Formula & Space group & Theory & Volume [Å³/atom] & experimental value \\
\hline
hcp Co & P6$_{3}$/mmc, No. 194 & PBEsol & 10.4 & volume 11.07 Å³/atom (diffraction) \\
In2AlP3 & P3m1 & PBEsol & 23.7 & - \\
AlMoTiC & P-6m2, No. 187 & PBEsol & 13.2 & - \\
Pb$_{3}$Ru$_{2}$ & P-4c2, No. 116 & PET-MAD-S 1.6 (machine-learned potential) & 21.2 & - \\